DFT results

As measured, unstrained TlBr (Pm-3m) has a band gap of 2.63 eV (single crystal, luminescence excitation spectra). With PBE0, we obtain for CsCl-type TlBr (fixed TlI cell) a theoretical band gap of 3.5 eV. With SevenNet-l3i5 (machine-learned potential), we obtain for tetragonal RuCo₂NiSi₈ in P4/mmm a volume of 13 Å³ per atom. With PBE, we obtain for orthorhombic NbMoRuCo in Pmmm (+0.5% (100) biaxial strain) a density of states within about 0.2 eV of the Fermi level of 1.055 states/eV per atom and a mean Fermi velocity of 4.493 10⁵ m/s. With PBE+D3(BJ), we obtain for monoclinic Al₃PAsSb in Cm (remark: doubtful) a hole mass (harmonic mean over directions) of 0.412 m_e. Calculations on tetragonal FePt₂Ni₉ in P4/mmm (uniaxial [001] strain of -1%) with PBEsol yield a net moment of 0.8 μB per atom. Calculations on hexagonal Ca₂Y₂CP₂ in P6̄m2 with PET-MAD-S 1.6 (machine-learned potential) yield a volume of 25 Å³ per atom. With PW91, we obtain for trigonal SrAl₂Ga₂ in P3̄m1 (remark: doubtful: the k-mesh, or the interpolation on it, may be too coarse) a volume of 24 Å³ per atom. With PET-OMAD-S+D3(BJ) (machine-learned potential), we obtain for LaYGeI2 in R3m (+1% biaxial strain in the (0001) plane) an energy relative to the unstrained cell of 1.135 meV/atom and a mean in-plane stress, positive in tension of 0.565 GPa. When Bi (R-3m) is measured, the volume is 35.39 Å³/atom (diffraction). Calculations on hexagonal Bi in P6₃/mmc with PBE yield a volume of 32 Å³ per atom. With PBEsol, we obtain for orthorhombic In₂AlAs₂Sb in Imm2 (+2.4% biaxial strain in (010), no Poisson relaxation) a mean distance to the nearest neighbour of 2.641 Å, a shortest distance from Sb to its first shell of neighbours of 2.677 Å and a longest distance from Sb to its first shell of neighbours of 2.821 Å. Calculations on trigonal Ga₂AlP₂As in P3m1 (uniaxial [11̄00] strain of +1%) with HSE06@PBE yield a theoretical band gap of 2.1 eV. Calculations on monoclinic MoSn₂S₃Se₃ in Cm with rev-vdW-DF2 yield an energy of formation of -0.4 eV per atom.